Simulation summary

Bi2CaSe4 (P2/m), (10-2) face by r²SCAN => surface energy γ 0.24 J m-2
half-Heusler MgPtSb (F-43m) by r2SCAN+rVV10 => net spin moment 0.00 μB/atom
As16Ba12MoNa15 (Cm) by r2SCAN+rVV10 => volume 27.7 Å³ per atom
La5Ge6 (Cmmm) by r²SCAN => E_form -0.88 eV atom⁻¹
Aurivillius-phase Bi2O9W2 (Pbcn) by HSE06 => theoretical E_g^dir 3.54 eV
MnSi11Y20 (Amm2) by LDA => crystal density 4.81 g/cm^3, formation energy ΔE_cp relative to the most competing phases 43 meV atom⁻¹, electronic DOS g(E_F) 0.64 per eV per atom
Ag2CsIn (Pmmn) by r²SCAN => net spin moment 0.00 μB/atom
Cu3VO4 (I-42m) by r²SCAN => crystal density 5.53 g/cm^3, formation energy ΔE_cp relative to the most competing phases 53 meV atom⁻¹, cohesive energy 4.81 eV atom⁻¹
Pb3SnO5 (P21) by HSE06 => theoretical E_g^dir 3.48 eV
RuB (P-6m2), (11-22) surface by r²SCAN => surface energy γ 2.89 J m-2
chalcopyrite lithium indium disulfide (I-42d) by r2SCAN+rVV10 => volume 22.4 Å³ per atom [experimental value: LiInS2 (Pna21): volume 22.43 Å³/atom (diffraction)]
cubic perovskite CsCdF3 (Pm-3m), (100) surface by r²SCAN => surface energy γ 0.43 J m-2
Ca4Cu3Si (Pmm2) by r²SCAN => mean E_vac for a set of vacancies 1.14 eV
Ga4Sb2SeSn (I-42m), vanadium incorporated on the Ga sublattice by r2SCAN+rVV10, against HSE06's band edges => acceptor level position above E_v 0.53 eV, distance of the deepest charge transition level from the closer band edge 0.14 eV
Na6O36PbRu5Sr18 (P-3) by r²SCAN (remark: the magnetic order is undecided) => largest atomic magnetic moment 1.51 μB, magnetisation μ_0M 0.17 T, magnitude of the spin polarisation of the Fermi-level density of states 100 %
Ag3Cu5 (P4/mmm) by r²SCAN => volume 13.7 Å³ per atom